| Compound | Symmetry | Case | Functional | Remark | Volume per atom [Å³/atom] | measured |
|---|---|---|---|---|---|---|
| YMoSe3 | P3m1 | +1.5% uniaxial strain along [11-20] | PBE+D3(BJ) | - | 25.8 | - |
| ordered Hf1.5Ti0.5N | Amm2 | - | GGA-PBEsol | - | 14.3 | - |
| ordered Hf0.5Zr0.5N | P-3m1 | - | PET-OMAD-S (machine-learned potential) | - | 11.5 | - |
| ordered In0.5Ga0.5P0.5Sb0.5 | R3m | [0001] axis strained uniaxially by -0.8% | PBE+D3(BJ) | - | 27.4 | - |
| ordered BaZr0.5Ti0.5O3 | P4/mmm | - | GGA-PBEsol | - | 13.6 | - |
| TiMo3CN3 | P3m1 | biaxially strained by -2.25% in the (11-20) plane | r²SCAN | - | 9.8 | - |
| rutile palladium(IV) oxide | - | at 4 GPa | CHGNet 0.3.0 (machine-learned potential) | - | 10.9 | - |
| ordered GaHf0.5Zr0.5P2F | Imm2 | at 2 GPa | r²SCAN | - | 18.7 | - |
| WMo2ReS8 | Pmm2 | [001] axis strained uniaxially by -1.5% | GFN1-xTB (tight binding) | doubtful: it relaxed to a cell whose proportions differ from the given one's by over 8% | 17.3 | - |
| ordered ZnCl1.5Br0.5 | P-6m2 | - | PBEsol+D3(BJ) | - | 24.6 | - |
| AgO (silver monoxide) | I4_1/a | - | GGA-PBEsol | - | 13.3 | volume 13.31 Å³/atom (diffraction) |
| C (carbon) | Fd-3m | [110] axis strained uniaxially by -1% | r2SCAN+D3(BJ) | - | 5.6 | unstrained C (Fd-3m): volume 5.67 Å³/atom (313 K, diffraction) |
| H2CdO2 | Cm | -1% uniaxial strain along [100] | DFT-LDA | - | 9.3 | unstrained H2CdO2 (Cm): volume 9.85 Å³/atom (diffraction) |
| HfTa4W2C7 | R3m | +0.75% biaxial strain in the (0001) plane | GGA-PBEsol | - | 11.0 | - |
| Cr3Fe3Ge2 | Amm2 | - | GGA-PBEsol | - | 11.6 | - |
| ZrFeP | Pnma | - | GGA-PBE | - | 14.0 | - |